DFT results

triclinic ZrSiP2 (space group P1), As at the P position (AsP) (next to 1 Si), 1 in 14 | HSE06 | mean density of states in a window of roughly ±0.4 eV centred on EF 0.051 states/eV per atom
orthorhombic BiInCuCo (space group Pmc2_1), (010) surface plane, 16.4 Å film | HSE06 | calculated bandgap 0.0 eV
LaIrGe (space group P213), (001) surface, 6.5 Å film | HSE06 | mean density of states in a window of roughly ±0.2 eV centred on EF 0.549 states/eV per atom
orthorhombic Zn3AuNi4 (space group Pmma) | vdW-DF-cx | mean density of states in a window of roughly ±0.4 eV centred on EF 0.623 states/eV per atom
hexagonal TiNi6SiGe3 (space group P-6m2) | LDA | mean density of states in a window of roughly ±0.4 eV centred on EF 0.596 states/eV per atom
Mg2HgZnTe4 (space group P-4m2), Cd substituting for Zn, 1 in 4 | MS-PBEl (remark: doubtful: it includes the strain energy of another functional's geometry) | ΔE_sub -0.2 eV
1T-hafnium(IV) telluride, Pt at the Hf position (PtHf), 1 in 9 | rVV10 | mean density of states in a window of roughly ±0.4 eV centred on EF 0.316 states/eV per atom
rutile SnO2 (space group P42/mnm), Ir substituting for Sn, 1 in 8 | DD-PBE0 | calculated maximum bandgap in the neighbourhood of the Fermi energy 2.486 eV | calculated occupied-unoccupied gap 2.486 eV | net spin magnetization integrated over the cell 1 μ_B | highest spin magnetic moment among all atomic sites 0.602 μ_B [expt.: undoped SnO2 (P42/mnm): band gap = 3.6 eV (300 K, optical)]
orthorhombic Ga2PdY (space group Cmcm) | HSE06 (remark: doubtful: it includes the strain energy of another functional's geometry) | formation energy per atom -0.9 eV per atom
BaIrAlO6 (space group P312), (11-20) surface, 5.1 Å film | HSEsol | CBM depth below vacuum 4.8 eV
monoclinic Ni2LaMgAs2 (space group C2/m), In at the Mg position (InMg), 1 in 4 | GGA-PBEsol | mean density of states in a window of roughly ±0.4 eV centred on EF 0.460 states/eV per atom
tetragonal In2NiTe4 (space group I-4), neutral vacancy on the In sublattice (VIn) (site 2 of 2), 35-atom cell | LAK | mean density of states in a window of roughly ±0.4 eV centred on EF 0.696 states/eV per atom
orthorhombic CuMg2 (space group Fddd) | r²SCAN | unit cell dimension a 5.203 Å | b 8.949 Å | unit-cell parameter c 18.21 Å | volumetric mass density 3.514 g cm⁻³ | ⟨dNN⟩ 2.659 Å | minimum nearest-neighbour distance 2.589 Å [expt.: a = 5.284, b = 9.07, c = 18.25 Å (diffraction, on the paper's own axes)]
TiAg2Cu3Al4 (space group Cm) | WC | mean density of states in a window of roughly ±0.2 eV centred on EF 0.524 states/eV per atom
tetragonal Ga4CuAg (space group P4/mmm) | MACE-MPA-0 (machine-learned potential) | lowest zone-center optical phonon frequency (negative if imaginary) 62.44 cm-1
tetragonal NbCs2SeCl5 (space group I4mm) | GGA-PBEsol | θD from the mean sound velocity 133.0 K
tetragonal Rh5CrMg2B2 (space group P4/mbm), Ga at the B position (GaB), 1 in 8 | WC (remark: not the ground state; doubtful: it includes the strain energy of another functional's geometry) | ΔE_sub 1.7 eV
inverse Heusler AlFeMn2 (space group F-43m), (110) surface plane, 8.0 Å film | GGA-PBEsol (remark: doubtful) | calculated bandgap 0.0 eV
cubic Rh3Cr (space group Pm-3m), (311) surface plane, 6.8 Å film | r²SCAN | mean density of states in a window of roughly ±0.2 eV centred on EF 1.227 states/eV per atom | spin polarization P close to the Fermi level 24.70 % | highest spin magnetic moment among all atomic sites 3.389 μ_B
monoclinic Ge9C (space group Cm) | HSE03 | calculated bandgap 0.0 eV
triclinic AuRbS2O8 (space group P-1), neutral vacancy on the O sublattice (VO) (site 2 of 4), 36-atom cell, from the pure elements | HSE06 | ΔEf 1.5 eV
Pb2SnSe3 (space group Cmmm), (100) surface, 9.1 Å film | optB86b-vdW (remark: doubtful: it includes the strain energy of another functional's geometry) | γ_surf 0.4 J/m²
cubic Ir3Cr (space group Pm-3m) | PBEsol+DMFT | largest paramagnetic-state d-shell local moment at long times 1.100 μ_B | largest unscreened (instantaneous) d-shell local moment 2.311 μ_B | quasiparticle mass enhancement 1.784
tetragonal Co3FeSc4 (space group I4/mmm), Ga at the Co position (GaCo) (site 1 of 2), 1 in 12 | GGA-PBEsol | mean density of states in a window of roughly ±0.4 eV centred on EF 0.722 states/eV per atom
Mo6IrCu (space group Pm-3) | r2SCAN+SOC | mean density of states in a window of roughly ±0.4 eV centred on EF 0.948 states/eV per atom
orthorhombic GaVTa (space group Imma) | GGA-PBEsol | mean density of states in a window of roughly ±0.4 eV centred on EF 0.748 states/eV per atom | G_VRH 107.7 GPa | isotropic Young's modulus in the Voigt–Reuss–Hill (VRH) scheme 272.9 GPa | Poisson's ratio (Voigt–Reuss–Hill average) 0.267 | longitudinal wave speed cL in a polycrystal 5.484 km/s | S-wave velocity of the polycrystalline material 3.093 km/s
orthorhombic PdV4 (space group Fmmm) | MEAM (force field) | lowest zone-center optical phonon frequency (negative if imaginary) 79.18 cm-1
monoclinic Zn2Cd5S7 (space group Cm), neutral vacancy on the Zn sublattice (VZn) (site 2 of 2), 28-atom cell | GGA-PBEsol (remark: doubtful: it relaxed to a cell whose proportions differ from the given one's by over 8%) | net spin magnetization integrated over the cell 0.104 μ_B | highest spin magnetic moment among all atomic sites 0.025 μ_B
rhombohedral V3BaO8 (space group R-3), Cl at the O position (Cl_{O}) (3-fold site), 1 in 24 | HSE06 | ΔE_sub 1.2 eV
orthorhombic ZrIBr2 (space group Cmcm), neutral interstitial He atom (He_{i}), 32-atom cell | r²SCAN (remark: doubtful: the cells may differ in a second way, such as a distortion that only some of them made, so their differences needn't come from the stated change) | mean density of states in a window of roughly ±0.4 eV centred on EF 0.505 states/eV per atom
metacinnabar (mercuric sulfide), Zn at the Hg position (ZnHg), 3.7% Zn | r²SCAN | unit cell dimension a 5.909 Å | average distance from the dopant site to its 4 nearest neighbors 2.371 Å | relative change in mean atomic volume -0.981 %
TaNb2, (001) film, about 10 Å thick | SCAN+rVV10 | workfunction 3.8 eV